Simulation summary

Formula; Space group; System; Functional; Cell volume per atom [Å3/atom]; observed
Cd5S2Se2Te; R3m; -; vdW-DF-C09; 28.2; -
Lu4CS3; No. 139; -; N12; 17.9; -
AgPd2Sn; P4/mmm; -; PBEsol; 16.4; -
KZn2AlO4; I-42m; -; r2SCAN+D4; 12.3; -
TaW; No. 227; -; PBEsol; 16.5; -
RbLaHgBr6; P312; at 1 GPa; HSE06; 37.9; -
MoCo2B4; No. 71; -; optB88-vdW; 8.3; volume 8.34 Å³/atom (diffraction)
LaNi2Ga5; Immm; -; r2SCAN; 16.8; -
ordered BaHf0.5Zr0.5O3; No. 225; ε_biax = -2% in the (001) plane; r2SCAN; 14.2; -
MgHfZn6; P4/mmm; -; r2SCAN; 15.9; -
Ag2InO4; I41/a; -; MACE-MPA-0 (machine-learned potential); 12.4; -
TiHf2CN2; No. 107; -; r2SCAN; 11.3; -